Computed values

1. (111)-oriented La3Tl5 surface [#63]: PBE work function 3.22 eV
2. AsAuMg [#216]: r2SCAN energy of formation -0.44 eV per atom
3. Al4Ga31In1N36:(Mg–P): VASP (PBE) level above the valence edge 0.6550 eV, DLTS peak temperature 316 K, luminescence energy 2.53 eV, radiative electron capture coefficient 1.16 10⁻¹³ cm³/s
4. Cu2BrCl [I-42d]: r2SCAN+rVV10 net moment 0.00 μB per atom
5. DyHfGa6 [Fm-3m]: r2SCAN energy of formation -0.46 eV per atom
6. PtTc3 [#221]: r2SCAN+rVV10 energy of formation -0.14 eV per atom
7. AlF2H [#2]: r2SCAN+rVV10 net moment 0.00 μB per atom
8. Mo5Sn [#63], no spin: r2SCAN volume 17.2 Å³ per atom
9. CuS2Y [#62], P replacing S: the study of a defect (r2SCAN+rVV10, against HSE06's band edges) defect's formation energy in mid-gap, under the growth that favours it 1.11 eV
10. B2Co2Sm [#139]: r2SCAN density 7.84 g/cm³, energy above competing phases -51 meV/atom, states at Fermi level 0.33 per eV per atom
11. BiF8Tl [#65]: optB86b-vdW net moment 0.00 μB per atom
12. Rb3WO4F [I4/mcm]: r2SCAN energy of formation -2.47 eV per atom
13. AlNbO6Sr2 [#225]: r2SCAN density 5.50 g/cm³, energy above competing phases -47 meV/atom, cohesive energy 6.35 eV/atom
14. NV⁻ in 3C-SiC with cap Ge+Ge+Ge at (−2, −2, 0)% strain: our DFT code (r2SCAN) zero-phonon line 1.232 eV, radiative lifetime 53.9 ns, Stark dipole along z 1.87 D
15. InAs:Zn ([Zn] = 10^18.85 cm⁻³, growth temperature 900 °C, anion share 0.54): VASP (PBEsol) log10 of the holes per cm³ 18.88, acceptor level 0.0153 eV, supersaturation -0.853 eV
16. Ba2N [#166], no spin: r2SCAN volume 35.6 Å³ per atom [measured: Ba2N (R-3m): volume = 35.03 Å³/atom (293 K, diffraction)]